[GGA-PBE] sibirskite (CaHBO₃), ε_biax = -1% in the (001) plane: cell length a = 3.559 angstrom, b = 9.502 angstrom, c-axis lattice parameter = 8.302 angstrom, ρ = 2.544 g/cm^3, mean nearest-neighbour distance = 1.415 angstrom, minimum first-shell coordination distance d_min of Ca = 2.330 angstrom [measured: CaHBO3 (P21/c): a = 3.567 Å (X-ray diffraction, on the paper's own axes)]